At the hybrid DFT (HSE06) level, La2NiCoO6 (P21/c) shows a computed least direct gap of 2.38 eV and a density of 7.17 g/cm³.
At the DFT (r2SCAN) level, Ca2Pt2Ge (Fdd2) shows a shear modulus of 35 GPa and a Young's modulus of 92 GPa.
At the hybrid DFT (HSE06) level, CoPt3O6 (Cmmm) shows a computed band gap of 1.3 eV.
At the DFT (r2SCAN) level, ScMn2B2 (I4/mmm) shows a volume of 11 Å³/atom.
According to DFT (r2SCAN), Sc2Sb (P4/nmm) has a bulk modulus of 77 GPa.
According to r2SCAN+DMFT at 600 K, paramagnetic, HoTa2N4 (Cmcm) (remark: 4f moments left out; 4f levels left out) has a mass enhancement by DMFT of 1.04, an electronic heat capacity coefficient γ by DMFT, per formula unit of 2.2 mJ/(mol K²), an instantaneous local moment by DMFT of 1.453 μB, a lasting local moment by DMFT of 0.08 μB and a paramagnet's gap by DMFT of 0.0 eV.
According to hybrid DFT (HSE06), double perovskite Sr2InOsO6 has a formation energy of -2.0 eV/atom.
According to DD-r2SCANH with spin-orbit coupling, Mg6GeO8 (Fm-3m) has an excess of the least direct gap over the band gap by DD-r2SCANH of 0.00 eV.
At the DFT (r2SCAN) level, Ca2MnTaO6 (P21/m) shows a density of 5.82 g/cm³, an energy above competing phases of 15 meV/atom and a cohesive energy of 6.27 eV/atom. As measured, CaMn0.5Ta0.5O3 (alloy, orthorhombic perovskite, Pnma) has a density of 5.811 g/cm³ (X-ray density).
According to DFT (r2SCAN), Mn3FeGe4 (R3) has a bulk modulus of 91 GPa.
According to G0W0 from HSE06, YTa3O9 (P21/m) has a least direct gap by G0W0 from HSE06 of 5.78 eV and an excess of the least direct gap over the band gap by G0W0 from HSE06 of 0.14 eV.
According to DFT (r2SCAN), the (20-21) surface of Hf2Ta2Al3 (P6/mmm) has a work function of 3.9 eV.
According to DFT (r2SCAN), the (331) surface of half-Heusler MnNiSb (F-43m) has a surface energy of 1.4 J/m2.
At the DFT (r2SCAN) level, scandium selenite (P63/m) shows a formation energy of -1.9 eV/atom. In experiments on Sc2(SeO3)3 (amorphous), the formation enthalpy is -660.91 kcal/mol (298 K, solution calorimetry).
According to DFT (r2SCAN), MnNi3Ga (Immm) has a net magnetic moment of 1.0 μB/atom.
According to r2SCAN+rVV10, C3H6ON2 (I41/a) has a volume of 8 Å³/atom. In the lab, it shows a volume of 7.97 Å³/atom (100 K, diffraction).